First-principles data

Calculations on L12 TiPd3 (+1.6% [001] uniaxial strain) with r2SCAN (remark: doubtful) yield a DOS within ~0.2 eV of E_F of 0.325 states/eV per atom.
With PBE, we obtain for Al2 Ir1 Rh1 (P4/mmm) an atomic volume of 14 Å³ per atom.
Calculations on Co1 Cu2 Mo1 (P4mm) with PBEsol yield a DOS within ~0.2 eV of E_F of 0.737 states/eV per atom, a mean carrier speed at the Fermi energy of 3.168 10⁵ m/s, a polycrystalline shear modulus in the Voigt-Reuss-Hill approximation of 85.88 GPa, a modulus of elasticity (Hill average) of 226.4 GPa, a single-crystal elastic constant C11 of 324.8 GPa and a single-crystal elastic constant C12 of 135.5 GPa.
With PBEsol, we obtain for N1 Na1 O2 (Imm2) (shear strain of +2.25% between the [010] and [100] directions) a polycrystalline shear modulus in the Voigt-Reuss-Hill approximation of 11.54 GPa, a modulus of elasticity (Hill average) of 30.24 GPa, a strain energy E_s of 0.213 meV/atom, a shear component of the stress tensor of 0.227 GPa and an isotropic Poisson ratio (VRH) of 0.310.
With MACE-MPA-0 (machine-learned potential), we obtain for Ge1 Si1 W1 (I4mm) a polycrystalline shear modulus in the Voigt-Reuss-Hill approximation of 149.7 GPa, a modulus of elasticity (Hill average) of 364.1 GPa, a single-crystal elastic constant C11 of 388.1 GPa, a single-crystal elastic constant C12 of 154.4 GPa, a single-crystal elastic constant C13 of 107.2 GPa and a single-crystal elastic constant C33 of 409.3 GPa.
With GLLB-SC, we obtain for B1 KH a calculated band-gap energy of 7.6 eV.
Calculations on B6 Y1 (Pm-3m) (at 5 GPa) with r2SCAN yield an electron-phonon coupling constant λ of 0.988. As measured, B6 Y1 (Pm-3m) has an electron–phonon coupling constant of 1.01 (by the Allen–Dynes form of McMillan's formula, from the heat capacity's jump, on a single crystal).
Calculations on L12 Pt3Sn (Pm-3m) (-1% biaxial strain in the (001) plane) with LDA yield a calculated band-gap energy of 0.0 eV.
With r2SCAN, we obtain for B1 LuS ((001) biaxial strain, ε = -0.75%) an in-plane ρλ product of 9.226 10⁻¹⁶ Ω m², an out-of-plane (c-axis) ρλ product of 9.447 10⁻¹⁶ Ω m², a strain energy E_s of 2.054 meV/atom and a half-trace of the in-plane stress tensor (compression negative) of -2.337 GPa.
Calculations on Pd1 Te2 (P-3m1) with PBEsol yield a DOS within ~0.2 eV of E_F of 0.463 states/eV per atom, a mean carrier speed at the Fermi energy of 7.087 10⁵ m/s, an unscreened plasma energy averaged over polarisation directions of 5.794 eV, a bare in-plane plasma frequency ω_p,ab of 5.989 eV, a ħω_p,c of 5.384 eV and a bulk resistivity × MFP, directional mean of 12.36 10⁻¹⁶ Ω m². In experiments on it, the plasma energy is 4.5 eV (roughly, in the basal plane, at a low temperature, from the optical conductivity's spectral weight, on a single crystal) and the plasma energy is 4.5 eV (in the basal plane, 10 K, infrared reflectivity).
Calculations on C1 N1 Nb4 Si2 (P-3m1) with PBE yield a calculated band-gap energy of 0.0 eV.
With PBEsol, we obtain for AlB2-type TiB2 a DOS within ~0.2 eV of E_F of 0.122 states/eV per atom, a polycrystalline shear modulus in the Voigt-Reuss-Hill approximation of 271.1 GPa, a modulus of elasticity (Hill average) of 606.7 GPa, a single-crystal elastic constant C11 of 678.7 GPa, a single-crystal elastic constant C12 of 70.16 GPa and a single-crystal elastic constant C13 of 109.0 GPa. In the lab, it shows a shear modulus of 241 GPa (ceramic, ultrasonic velocity), a Young's modulus of 548 GPa (polycrystal, 98.9% dense, micro-indentation at 3 N), a C11 of 654.5 GPa (single crystal, 300 K, rectangular parallelepiped resonance), a C12 of 48 GPa (single crystal, dynamic resonance) and a C13 of 95.25 GPa (single crystal, 300 K).
Calculations on fluorite-type PtAl2 with r2SCAN yield a DOS within ~0.2 eV of E_F of 0.375 states/eV per atom and a mean carrier speed at the Fermi energy of 10.37 10⁵ m/s.
With WC, we obtain for Ge1 Si1 W2 (P-6m2) a DOS within ~0.2 eV of E_F of 0.326 states/eV per atom and a mean carrier speed at the Fermi energy of 4.552 10⁵ m/s.
Calculations on bcc Li (initial symmetry I-43d) with PBEsol yield a DOS within ~0.4 eV of E_F of 0.477 states/eV per atom and a structural energy difference ΔE relative to the bcc phase of 0.57 meV/atom.
Calculations on hcp Ti ((0001) biaxial strain, ε_∥ = -3.6%, ε_⊥ = 0) with r2SCAN yield an intrinsic resistivity at 300 K of 40 μΩ-cm. In the lab, unstrained Ti (P63/mmc) shows a resistivity of 42 μΩ cm (bulk).